r2SCAN+rVV10 gives V2Ga4Ge (P4/mbm) an energy of formation of -0.25 eV per atom.
r²SCAN predicts that ramsdellite TiO2 (Pnma) has an energy of formation of -3.27 eV per atom. Measurements on TiO2 (phase not stated) find a formation enthalpy of -944 kJ/mol (298 K).
r2SCAN+rVV10 predicts that antifluorite Rb2Se (Fm-3m) has an energy of formation of -1.26 eV per atom.
r²SCAN predicts that LiPtZnAl (F-43m) has an energy of formation of -0.73 eV per atom.
r²SCAN predicts that ScN (P63/mmc) has an energy of formation of -2.09 eV per atom. Experiment gives ScN (Fm-3m) a formation enthalpy of -313.8 kJ/mol (298.15 K).
r2SCAN+rVV10 gives Hg6GeSe (P3m1) an energy of formation of 0.03 eV per atom.
GGA-PBEsol gives SrCaZr2O6 (P42mc) an energy of formation of -3.38 eV per atom.
r2SCAN+rVV10 gives K2TeI2Cl4 (Pnnm) an energy of formation of -1.21 eV per atom.
optB86b-vdW gives TlBiS2 (R3m) an energy of formation of -0.46 eV per atom.
r²SCAN predicts that ScAc3O6 (R3) has an energy of formation of -3.58 eV per atom.
r2SCAN+rVV10 gives Mg2NiSn (Fm-3m) an energy of formation of 0.01 eV per atom.
r²SCAN gives Dy2Sc3S6 (P-31c) an energy of formation of -2.20 eV per atom.
r²SCAN predicts that ThPt3B (P4mm) has an energy of formation of -1.00 eV per atom.
r2SCAN+D4 gives ZnGeClF3 (Pmn21) an energy of formation of -2.06 eV per atom.
HSE gives Pb2ScSbO6 (P312) an energy of formation of -1.89 eV per atom.
r²SCAN gives NaSrNi2N2 (P-4m2) an energy of formation of -0.34 eV per atom.
r2SCAN+rVV10 gives Rb2(NO2)(OH)·H2O (Pm) an energy of formation of -1.18 eV per atom.
GGA-PBE gives CaPd2Ga2 (I4/mmm) an energy of formation of -0.71 eV per atom.
r²SCAN predicts that Cu4HfS4 (P-43m) has an energy of formation of -0.69 eV per atom.
r2SCAN+rVV10 predicts that BiTeBr (P3m1) has an energy of formation of -0.55 eV per atom. Measurements on it find a formation enthalpy of -127.2 kJ/mol (298 K, from decomposition vapour pressure data).
r²SCAN gives CsTlF4 (Amm2) an energy of formation of -2.37 eV per atom.
r2SCAN+rVV10 gives CsIBr2 (Pbam) an energy of formation of -1.09 eV per atom.
r2SCAN+D4 predicts that ScTeBr (Pmmn) has an energy of formation of -1.66 eV per atom.
r²SCAN gives pyrite-type IrSe2 an energy of formation of -0.29 eV per atom.
r²SCAN gives Ac3AgGeO7 (P63) an energy of formation of -2.78 eV per atom.
r²SCAN predicts that PtGeS (Pmn21) has an energy of formation of -0.65 eV per atom.
r²SCAN gives Li2CaTiO4 (Pmn21) an energy of formation of -2.93 eV per atom.
r²SCAN predicts that CsTaF6 (Pa-3) has an energy of formation of -3.51 eV per atom.
r2SCAN+D4 gives Sb2Te (C2/c) an energy of formation of 0.03 eV per atom.
r²SCAN gives YCo3B2 (P6/mmm) (no spin) an energy of formation of -0.39 eV per atom.
r²SCAN gives Na2BeF4 (P21/c) an energy of formation of -3.25 eV per atom.
r2SCAN+D4 gives Hg2AsCl (P2/m) an energy of formation of -0.38 eV per atom.